compound, symmetry, measured, theory, cell volume per atom [Å³/atom]
Au4 Ba2 Ga1 Ge3, #115, -, PBEsol, 22.0
Al2GaP2As, I4mm, -, rMS-RPBEl, 17.2
Ga1 La2 Ni4 Si3, #115, -, PBEsol, 16.0
Ag8 Ni1, #139, -, BEEF-vdW, 17.7
Al5 C4 Zr1, #156, -, HSE06, 12.6
Pb3Hf2S7, I4/mmm, -, PBEsol, 24.1
Cr5 Mo2, #139, -, vdW-DF2, 13.5
borazine (BNH2), -, volume = 10.14 Å³/atom (diffraction), r2SCAN+D4, 9.3
indium gallium zinc oxide, #160, -, optB88-vdW, 12.2
Al6 As5 Sb1, #6, -, GFN1-xTB (tight binding), 22.3
In3 Np1, #221, -, r2SCAN, 24.8
Co3Pt2Al3, R-3m, -, r2SCAN, 13.3
Cu2 Si1 Y1, #63, -, r2SCAN, 16.3
CaNi2Al, P4/mmm, -, LDA, 14.4
S1 Sb2 Zn4, #139, -, PET-MAD-S 1.6 (machine-learned potential), 22.3
B13 P2, #166, -, LDA, 8.7